{"compound": "BiScS3", "space_group": "Pnma", "method": "r²SCAN", "net spin moment [Bohr magnetons per atom]": 0.00}
{"compound": "SrCa3O4", "space_group": "Pm-3m", "method": "r²SCAN", "r2SCAN high-frequency relative permittivity": 3.53}
{"compound": "InAl2N3", "space_group": "Cmc21", "method": "r2SCANh", "net spin moment [Bohr magnetons per atom]": 0.00}
{"compound": "ThZnAsN", "space_group": "P4/nmm", "method": "r²SCAN", "net spin moment [Bohr magnetons per atom]": 0.00}
{"compound": "TiOS", "space_group": "P213", "method": "r²SCAN", "modulus of rigidity [GPa]": 65, "modulus of elasticity [GPa]": 170}
{"compound": "ZrNi2Si2(105) slab", "space_group": "I4/mmm", "system": "without spin polarization", "method": "r²SCAN", "work function φ [eV]": 4.10}
{"compound": "Sr5Tl3", "space_group": "I4/mcm", "method": "r²SCAN", "modulus of rigidity [GPa]": 11, "modulus of elasticity [GPa]": 29}
{"compound": "Sc3SbSe2", "space_group": "P-3m1", "method": "r2SCAN, from the optical spectrum", "ωp,intra [eV]": 4.04}
{"compound": "LaMgSi2", "space_group": "I41/amd", "method": "r2SCAN+rVV10", "volume per atom [Å3/atom]": 21.5}
{"compound": "Ag2CdSnTe4", "space_group": "I-42m", "system": "temperature: 300", "method": "Boltzmann equation in the hybrid HSE06+D3", "average lattice thermal conductivity at room temperature from the Boltzmann transport equation (HSE06) [W/(m K)]": 0.974, "κL along the lowest-κ direction at room temperature (HSE06, BTE) [W/(m K)]": 0.80, "HSE06 Boltzmann-transport lattice thermal conductivity anisotropy (highest/lowest direction) at room temperature": 1.32, "average phonon broadening relative to mode frequency at room temperature from the BTE with the HSE06 hybrid functional [%]": 4.56, "coherence (tunnelling) conductivity normalised to total κL at room temperature (HSE06 + BTE) [%]": 10.87}
{"compound": "alpha-SnWO4", "method": "r2SCAN+rVV10", "volume per atom [Å3/atom]": 13.5, "observed": "volume = 13.65 Å³/atom (diffraction)"}
{"compound": "LiBa2Ir", "space_group": "R3m", "method": "r2SCAN+rVV10", "bulk elastic modulus [GPa]": 19}